Computed values

Sr2HfPbO6 (space group I4/m) | r²SCAN+rVV10 (remark: doubtful: it includes the strain energy of another functional's geometry) | formation enthalpy -2.9 eV per atom
w-boron nitride, uniaxially strained by +1% along [1-100] | GFN1-xTB (tight binding) | volume 6 Å^3/atom [observed: unstrained BN (F-43m): volume 5.91 Å³/atom (diffraction)]
tungsten molybdenum telluride WMoTe4 (space group Pmmn), uniaxially strained by +1.5% along [001] | rVV10 (remark: without LO-TO splitting) | maximum zone-center phonon frequency (no LO-TO splitting) 264 cm^-1
Li3BiO4 (space group Pmn21) | PET-OMAD-S (machine-learned potential) | volume 12 Å^3/atom
tantalum niobium oxide Ta3NbO10 (space group Pm) | LDA+U | electron effective mass 0.67 m0
TaNb3As2Bi2 (space group Cm) | PET-OMat-S (machine-learned potential) (remark: without LO-TO splitting) | maximum zone-center phonon frequency (no LO-TO splitting) 268 cm^-1
SnSiO4 (space group P2), +0.8% equibiaxial strain in (100) | rigid-ion Morse (force field) | volume 15 Å^3/atom
Al4Se3S (space group P3m1) | r²SCAN+rVV10 | softest optical mode frequency at q = 0 (negative if unstable) 23.57 cm^-1
lanthanum yttrium oxide LaY3O6 (space group P3m1) | GGA-PBE (remark: doubtful: it includes the strain energy of another functional's geometry) | formation enthalpy -3.4 eV per atom
barium iron niobate (Ba2FeNbO6) (space group P4/mmm) | AM05 | DOS within ~0.2 eV of E_F 0.258 states/eV per atom | spin polarization near E_F -43.73 % | largest on-site spin moment 3.316 μB
LiNiO6Cl (space group P312) | GGA-PBE (remark: doubtful) | formation enthalpy -0.2 eV per atom
hafnium nickel silicide HfNi2Si2 (space group I4/mmm), -1.2% equibiaxial strain in (001) | PBE+SOC | DOS within ~0.2 eV of E_F 0.572 states/eV per atom